HSE06 run on Mn3Ca2O8 (C2/m, No. 12) (remark: not the ground state) finished: largest on-site spin moment = 2.768 μ_B; vs experiment: ordered moment = 2.5 μB (for Mn, 4 K, neutron powder diffraction)
r²SCAN run on ordered CsCl0.75Br0.25 (Pm-3m, No. 221), neutral cesium vacancy (V_Cs) (next to 2 Br and 4 Cl), simulation box of 32 atoms finished: largest on-site spin moment = 0.168 μ_B